- Fe2 Ge2 Mg1 (I4/mmm, No. 139): DFT-PBE crystallographic density D_x 6.01 g/cm³, ΔE vs. competing phases 128 meV atom⁻¹, cohesive energy of the solid 3.81 eV atom⁻¹, density of states at the Fermi level 0.58 per eV per atom
- In1 La2 Sn2 (Immm, No. 71): DFT-r2SCAN mean atomic volume 30.4 Å³ per atom
- F6 Mo1 W1 (P2_1/c, No. 14): DFT-r2SCAN mean atomic volume 14.2 Å³ per atom
- Ba1 Lu2 O5 Zn1 (I4/mcm, No. 140): DD-r²SCANH with spin-orbit coupling E_g^dir − E_g (DD-r2SCANH) 0.05 eV
- K4SnO4 (potassium orthostannate) (P-1, No. 2): DFT-PBE crystallographic density D_x 2.99 g/cm³, ΔE vs. competing phases -111 meV atom⁻¹, cohesive energy of the solid 3.64 eV atom⁻¹ [experiment: density 3.12 g/cm³]
- PtSn2O6 (Pnnm): DFT-r2SCAN crystallographic density D_x 7.38 g/cm³, ΔE vs. competing phases 75 meV atom⁻¹, cohesive energy of the solid 4.63 eV atom⁻¹
- Zr2IBr3 (P3m1), gap: HSE06, wavelength: 589, thickness: 500: an independent-particle absorption spectrum (r²SCAN+rVV10, shifted to HSE06's gap) theoretical optical absorption edge minus bandgap 0.92 eV, n at 589 nm 4.07, optical birefringence at 589 nm 2.234
- LuOF (P4/nmm): DFT-HSE06 theoretical smallest valence-to-conduction band separation at the same k-point 6.37 eV
- Cr1 F8 Li2 Mo1 (Cmmm, No. 65): DFT-PBE maximum local magnetic moment 2.33 μB, J_s 0.00 T, energy of the lowest non-ferromagnetic order relative to the ferromagnetic state -11 meV per magnetic atom
- Ag2 Cl6 U1 (P-6, No. 174): r²SCAN+rVV10 mean atomic volume 21.8 Å³ per atom
- Ca2Si3 (P3m1): DFT-r2SCAN crystallographic density D_x 2.30 g/cm³, ΔE vs. competing phases 268 meV atom⁻¹, cohesive energy of the solid 3.87 eV atom⁻¹, density of states at the Fermi level 0.25 per eV per atom
- Ag2Se (silver(I) selenide) (P4_2/m, No. 84): DFT-r2SCAN net spin moment 0.00 μB per atom
- Ag3 F8 (P-1, No. 2): DFT-r2SCAN mean atomic volume 14.1 Å³ per atom [experiment: Ag3 F8 (P21/c): volume 13.71 Å³/atom (diffraction)]
- rhombohedral lanthanum cobalt manganite: r²SCAN+U fit to orders spin-wave bandwidth from exchange constants fitted to magnetic orderings 135 meV, paramagnetic Curie temperature θ_p by total-energy mapping of magnetic orders 354 K, D_sw (energy-mapping method) 123 meV Å²
- K2 O11 P4 (P1, No. 1): DFT-r2SCAN crystallographic density D_x 2.29 g/cm³, cohesive energy of the solid 5.03 eV atom⁻¹
- Au1 Ge2 Np1 Pd1 (I-4m2, No. 119): DFT-PBE mean atomic volume 19.5 Å³ per atom
- Al3 Ni4 Si2 (R-3m, No. 166): DFT-r2SCAN formation energy per atom -0.56 eV atom⁻¹
- C2 Li1 N3 Si4 (Cmc2_1, No. 36): DFT-r2SCAN mean atomic volume 9.9 Å³ per atom
- Ac1 Nb1 O6 Ra2 (C2/m, No. 12): DFT-r2SCAN ε_elec from r2SCAN 4.42
- NaBaBi (P-62m): DFT-HSE06 theoretical band-gap energy 0.90 eV
- IrZnGa2 (P42/mnm), no spin: DFT-PBE formation energy per atom -0.38 eV atom⁻¹
- Mg1 Ni1 O6 Pt2 (Cmmm, No. 65): r²SCAN+U theoretical smallest valence-to-conduction band separation at the same k-point 1.55 eV
- K3Ra2BaSb3 (Imm2): DFT-HSE06 theoretical smallest valence-to-conduction band separation at the same k-point 1.60 eV
- Ac1 Ag2 La1 P4 (Cm, No. 8): r²SCAN+rVV10 net spin moment 0.00 μB per atom